Calculated properties

rhombohedral Al3C [#166] | hybrid DFT (HSE06) (remark: doubtful: it includes the strain energy of another functional's geometry) | formation enthalpy: -0.02 eV atom⁻¹
trigonal HfVInN [#164] | mBEEF | formation enthalpy: -0.85 eV atom⁻¹
trigonal ordered Mg0.375Cd0.125Zn0.5Te [#156] | PET-OMAD-S (machine-learned potential) | formation enthalpy: -0.54 eV atom⁻¹
orthorhombic BaS3 [#41] | DFT (PBEsol) | formation enthalpy: -1.11 eV atom⁻¹
tetragonal ordered GaTe0.5Se0.5 [#99] | DFT (PBEsol) | formation enthalpy: -0.29 eV atom⁻¹
tetragonal YTiWIr2 [#119] | r2SCAN+D3(BJ)-ATM | formation enthalpy: -0.65 eV atom⁻¹
Mg2CdZnSeS3 [Cm] | vdW-DF3-opt1 | formation enthalpy: -1.11 eV atom⁻¹
Co6ZnGaSn4 [P6/mmm] | MACE-MPA-0 (machine-learned potential) | formation enthalpy: -0.03 eV atom⁻¹
orthorhombic Mg3TeS2 [#36] | TPSS (remark: doubtful: it includes the strain energy of another functional's geometry) | formation enthalpy: -1.30 eV atom⁻¹
Ru5Pt3 [Amm2] | MACE-MPA-0 (machine-learned potential) | formation enthalpy: 0.06 eV atom⁻¹
trigonal CsKHgF6 [#156] | hybrid DFT (HSE06) | formation enthalpy: -1.68 eV atom⁻¹
monoclinic YTaO4 [#12] | SOGGA11 (remark: doubtful: it includes the strain energy of another functional's geometry) | formation enthalpy: -2.98 eV atom⁻¹ [measured: YTaO4 (M' monoclinic, P2/c): formation enthalpy = -2067 kJ/mol (powder, 298 K, oxide melt solution calorimetry with literature oxide enthalpies)]
monoclinic ordered ZnSnP1.5Sb0.5 [#5] | DFT (PBEsol) | formation enthalpy: -0.12 eV atom⁻¹
orthorhombic VRh [#51] | SevenNet-l3i5 (machine-learned potential) | formation enthalpy: -0.39 eV atom⁻¹
orthorhombic ordered Cs0.5Rb0.5NaZr0.5Ti0.5O3 [#38] | MACE-MPA-0 (machine-learned potential) | formation enthalpy: -2.56 eV atom⁻¹
monoclinic Al3InGa2As2P4 [#5] | hybrid DFT (HSE06) | formation enthalpy: -0.55 eV atom⁻¹
cubic In6Al2O [#225] | r2SCAN+rVV10 | formation enthalpy: -0.03 eV atom⁻¹
monoclinic ordered PbZnS0.5Se1.5 [#6] | DFT (r2SCAN) (remark: doubtful: it relaxed to a cell whose proportions differ from the given one's by over 8%) | formation enthalpy: -0.60 eV atom⁻¹
Ga2Te3 [Cc] | hybrid DFT (HSE06) (remark: doubtful: it includes the strain energy of another functional's geometry) | formation enthalpy: -0.41 eV atom⁻¹ [measured: Ga2Te3 (α, F-43m): formation enthalpy = -239 kJ/mol]
LaGeN2F [Cmcm] | hybrid DFT (HSE06) (remark: doubtful: it includes the strain energy of another functional's geometry) | formation enthalpy: -1.14 eV atom⁻¹
tetragonal Hf2Zn [#139] | DFT (r2SCAN) | formation enthalpy: -0.20 eV atom⁻¹
rhombohedral CsLi2CeCl6 [#148] | MACE-MPA-0 (machine-learned potential) | formation enthalpy: -2.14 eV atom⁻¹
SnPbC3Si3 [Pm] | DFT (r2SCAN) | formation enthalpy: 0.56 eV atom⁻¹
NaRhSe2 [R-3m] | r2SCAN-L | formation enthalpy: -0.79 eV atom⁻¹